DFT results

Q: What does PBEsol give for MnCoB2 [Pmn2_1, No. 31]?
A: The ΔE_f is -0.48 eV per atom.

Task: estimate the PBE result for PdNiGeSi [Pmn21] (+3% biaxial strain in the (001) plane).
Answer: average DOS within approximately ±0.2 eV of the Fermi level 0.286 states/eV per atom, energy difference ΔE with respect to the unstrained lattice 15.95 meV/atom and mean in-plane stress σ_∥ (positive = tensile) 5.415 GPa

Task: estimate the PBEsol result for Cu2Al2Se3Te [C2, No. 5].
Answer: harmonic average of the effective mass of holes over crystal directions 0.303 m0

Q: What does revTPSS give for TiSiO4 [P2] (+3.6% biaxial strain in the (001) plane) (remark: doubtful)?
A: The harmonic average of the effective mass of holes over crystal directions is 1.964 m0.

Q: What does r2SCAN give for palmierite-type Ba3Nb2O8 (+3% strain applied along the [1-100] axis)?
A: The volume is 17.7 A^3/atom.
Experimentally, unstrained Ba3Nb2O8 (R-3m) has a volume of 17.29 Å³/atom (diffraction).

Task: estimate the r²SCAN+D4 result for CsCl-type LiAg (-2% strain applied along the [110] axis).
Answer: volume 15.3 A^3/atom
Experimentally, unstrained LiAg (Pm-3m) has a volume of 15.90 Å³/atom (diffraction).

Q: What does PET-OMAD-S (machine-learned potential) give for Co3NiSi8 [Cmmm, No. 65] (+2% (010) biaxial strain)?
A: The energy difference ΔE with respect to the unstrained lattice is 7.753 meV/atom and the mean in-plane stress σ_∥ (positive = tensile) is 4.870 GPa.

Task: estimate the PBE+D3(BJ) result for SnHfS2Se2 [P2/m, No. 10].
Answer: lowest optical phonon frequency at Γ (imaginary shown as negative) 42.38 cm-1

Q: What does LDA give for ZrMoTe4 [P-6m2] (+4.5% biaxial strain in the (0001) plane)?
A: The volume is 28.4 A^3/atom.

Q: What does PBEsol give for TiRh2Al [P4/mmm, No. 123]?
A: The average DOS within approximately ±0.2 eV of the Fermi level is 0.836 states/eV per atom and the ⟨v_F⟩ is 2.930 10⁵ m/s.

Task: estimate the PBE result for HgRuP2 [R3m] (at 1.5 GPa).
Answer: volume 20.8 A^3/atom

Task: estimate the PET-MAD-S 1.6 (machine-learned potential) result for TaNbO5 [Pm, No. 6].
Answer: volume 13.8 A^3/atom

Task: estimate the r2SCAN result for ZnCdGaAl3O8 [R3m, No. 160] (-0.75% (0001) biaxial strain).
Answer: volume 10.1 A^3/atom

Task: estimate the PBE+D3 result for GaInAsBi [P3m1, No. 156].
Answer: B_0 46 GPa

Task: estimate the LDA result for HfVN2 [P-6m2, No. 187] (remark: doubtful).
Answer: ⟨v_F⟩ 3.416 10⁵ m/s

Task: estimate the HSE06@PBE result for ilmenite NaBiO3 [R-3].
Answer: calculated band-gap energy 2.69 eV
Measurements on it find a band gap of 2.6 eV.